compound & space group & case & experimental value & theory & remark & highest phonon wavenumber at q = 0 (without LO–TO splitting) [cm-1] \\
\hline
cadmium pyrophosphate & No. 12 & cell parameters taken from Co$_2$P$_2$O$_7$ & - & MACE-MPA-0 (machine-learned potential) & without LO-TO splitting & 1177 \\
red lead & No. 14 & cell parameters taken from Sn$_3$O$_4$ & unstrained Pb3O4 (minium, P42/mbc): highest zone-centre phonon = 548 cm⁻¹ (powder, 295 K, micro-Raman) & rVV10 & without LO-TO splitting & 581 \\
bismuth-I & - & (11$\bar{2}$0)-plane biaxial strain: +0.8% & unstrained Bi (A7, R-3m): highest zone-centre phonon = 2.9 THz, or 96.7 cm⁻¹ (A1g mode, pump-probe coherent phonon) & PBEsol & without LO-TO splitting & 98 \\
Ca$_2$Cu$_2$AsSb & No. 187 & (10$\bar{1}$0)-plane biaxial strain: -1.2% & - & PBEsol & without LO-TO splitting & 248 \\
Sb$_4$SSe$_3$Te$_2$ & No. 160 & - & - & r2SCAN+D3(BJ) & without LO-TO splitting & 235 \\
TaCo & No. 221 & - & - & optB86b-vdW & not the ground state; without LO-TO splitting & 176 \\
MgAgAs-type LuNiSb & - & - & - & PBEsol & without LO-TO splitting & 196 \\
RbSbTe$_2$ & No. 160 & - & - & PBEsol & without LO-TO splitting & 154 \\
In2AlGaAs2Sb2 & Pm & +3% biaxial strain in the (001) plane & - & optB88-vdW & without LO-TO splitting & 299 \\
SrNi$_2$Al & No. 166 & - & - & PET-OMat-S (machine-learned potential) & without LO-TO splitting & 354 \\
W$_2$SnS$_3$Se$_3$ & No. 8 & +1.6% biaxial strain in (001), no Poisson relaxation & - & PET-OMat-S+D3(BJ) (machine-learned potential) & without LO-TO splitting & 350 \\
KInO$_2$ & No. 166 & cell parameters taken from KLuO$_2$ & - & SevenNet-l3i5 (machine-learned potential) & without LO-TO splitting & 442 \\
Hf2ZrS6 & Cm & +1% uniaxial strain along [100] & - & r²SCAN & without LO-TO splitting & 405 \\
HfNiCuIn & F-43m & -2% biaxial strain in the (001) plane & - & r²SCAN & without LO-TO splitting & 190 \\
Zr$_4$CuZn & No. 123 & cell parameters taken from Ti$_4$CuZn & - & MACE-MPA-0 (machine-learned potential) & without LO-TO splitting & 300 \\
Hf2ZnN & R-3m & - & - & PET-OMat-S (machine-learned potential) & without LO-TO splitting & 524 \\
Au$_3$Cu$_5$ & No. 65 & (001)-plane biaxial strain: +2.4% & - & HSE06 & without LO-TO splitting & 194 \\
Pd$_7$Li & No. 225 & - & - & r²SCAN & without LO-TO splitting & 322 \\
CuBaF$_3$ & No. 221 & - & - & PET-MAD-S 1.6 (machine-learned potential) & without LO-TO splitting & 366 \\
Cd$_2$HgZn$_3$Se$_6$ & No. 156 & - & - & Stillinger-Weber (force field) & without LO-TO splitting & 321 \\
AuCd$_2$AlS$_4$ & No. 121 & - & - & PBEsol & without LO-TO splitting & 417 \\
Be$_2$CuInS$_4$ & No. 121 & - & - & r²SCAN & without LO-TO splitting & 547 \\
FrCs$_3$I$_4$ & No. 65 & - & - & HSEsol & without LO-TO splitting & 65 \\
Cu$_2$ZnPbSe$_4$ & No. 121 & - & - & PBEsol & without LO-TO splitting & 223 \\
SrNi$_2$Ga$_3$ & No. 191 & - & - & PBEsol & without LO-TO splitting & 243 \\
ordered PbSe$_{0.5}$Te$_{0.5}$ & No. 122 & - & - & r²SCAN & without LO-TO splitting & 121 \\
SrMoF6 & P312 & +0.8% biaxial strain in the (11-20) plane & - & PET-OMat-S (machine-learned potential) & without LO-TO splitting & 582 \\
Ti4RuAlC2 & P-6m2 & - & - & PET-OMat-S (machine-learned potential) & without LO-TO splitting & 605 \\
Sr$_2$CuSn$_3$ & No. 8 & - & - & HSE06 & without LO-TO splitting & 158 \\
MgYPdAu & No. 216 & - & - & PBEsol & without LO-TO splitting & 226 \\
Mg$_2$ZnC$_3$N$_6$ & No. 12 & at 16 GPa & - & PBEsol & without LO-TO splitting & 2185 \\
MnCo$_3$Ga$_4$ & No. 123 & [001] axis strained uniaxially by +1% & - & r²SCAN & without LO-TO splitting & 252 \\